Calculated properties

InPd6Au [P4/mmm]
functional: r2SCAN
volume: 15.8 Å³/atom

S1 Se5 [P1], -1% [001] uniaxial strain
functional: r2SCAN+D3(BJ)
electron band mass: 0.27 m_e

Hf1 S7 Se1 Sn3 [P3m1]
functional: PET-MAD-S 1.6+D3(BJ) (machine-learned potential)
arithmetic mean of the Voigt and Reuss shear moduli: 21.13 GPa
Hill-averaged Young's modulus: 53.17 GPa
C11: 128.5 GPa
C12: 39.86 GPa
C13: 11.16 GPa
C33: 31.88 GPa

Ru3 Si3 V1 Zr2 [Amm2], (001) biaxial strain, ε = -1.2%
functional: MACE-MPA-0 (machine-learned potential)
total energy per atom referenced to zero strain: 4.408 meV atom⁻¹
⟨σ_∥⟩ (tension positive): -3.906 GPa

Cl1 P1 W1 [P-6m2]
functional: PBE+D3(BJ)
a: 3.012 Å
lattice parameter c: 12.93 Å
density ρ: 8.183 g/cm^3
mean NN distance: 2.503 Å

C1 N1 Nb2 [Pmm2], (100) biaxial strain, ε = -2%
functional: PBE
volume: 10.9 Å³/atom

Cd1 O4 Zn3 [Amm2], at the lattice parameters of MgZn3O4
functional: PBE0@PBE
theoretical VBM–CBM gap: 2.75 eV
measured: Cd1 O4 Zn3 (alloy, P63mc): band gap = 2.46 eV (film, near-band-edge luminescence)

hafnium germanate (HfGeO4) [P-4m2], at 16 GPa
functional: PBE0@PBE
theoretical VBM–CBM gap: 3.49 eV

Ga1 N3 Sc1 Y1 [Cm], (001) biaxial strain, ε = -3%
functional: PBEsol
electron band mass: 0.24 m_e

WMoO6 [P4mm]
functional: r2SCAN
remark: doubtful
hole conductivity effective mass (directional harmonic mean): 1.639 m_e

Al1 B1 N2 [P-6m2]
functional: PBE+D3(BJ)
theoretical VBM–CBM gap: 3.00 eV

N4 Ru3 W1 [P-3m1], at the lattice parameters of WMo3N4
functional: r2SCAN
theoretical VBM–CBM gap: 0.00 eV

Ba1 Nb2 O11 Ta2 [R-3m]
functional: PET-OMat-S+D3(BJ) (machine-learned potential)
B_0: 85 GPa

MgScCH [P4/mmm]
functional: PBEsol
B_0: 121 GPa

Sr2SbTaO6 [P4/mmm], at 8 GPa
functional: PBE
volume: 14.0 Å³/atom

tetragonal SiS2 [I-42d], +1.6% biaxial strain in the (001) plane, other dimensions held
functional: r2SCAN
theoretical VBM–CBM gap: 3.66 eV

wurtzite boron phosphide
functional: PBE0
theoretical VBM–CBM gap: 2.36 eV
measured: BP (F-43m): band gap = 2.0 eV (298 K)

SnGeO4 [Pnc2]
functional: SevenNet-0 (machine-learned potential)
volume: 11.0 Å³/atom

Al4 Mn1 Pt1 [I4/mmm]
functional: PBE
volume: 16.8 Å³/atom

Li4Mn4PAs3 [P4mm]
functional: PET-OMat-S (machine-learned potential)
E_f: -0.53 eV atom⁻¹

thorium titanate (ThTi2O6) [C2/c], -0.5% [010] uniaxial strain
functional: PBEsol
hole conductivity effective mass (directional harmonic mean): 2.378 m_e
total energy per atom referenced to zero strain: 0.165 meV atom⁻¹
stress along the uniaxial loading direction (positive for tension): -0.856 GPa

4H-silicon carbide [P63mc], (11-20) biaxial strain, ε = +2%
functional: PBEsol
volume: 10.7 Å³/atom
measured: unstrained SiC (24-layer polytype, R3m): volume = 10.37 Å³/atom (diffraction)

K4 O4 Pb1 [P-1]
functional: PET-OMAD-S (machine-learned potential)
volume: 20.7 Å³/atom
measured: volume = 20.79 Å³/atom (diffraction)

In2 N6 Sc1 Y3 [Pmmm]
functional: r2SCAN
a: 3.381 Å
b lattice parameter: 4.758 Å
lattice parameter c: 10.12 Å
density ρ: 6.379 g/cm^3
mean NN distance: 2.364 Å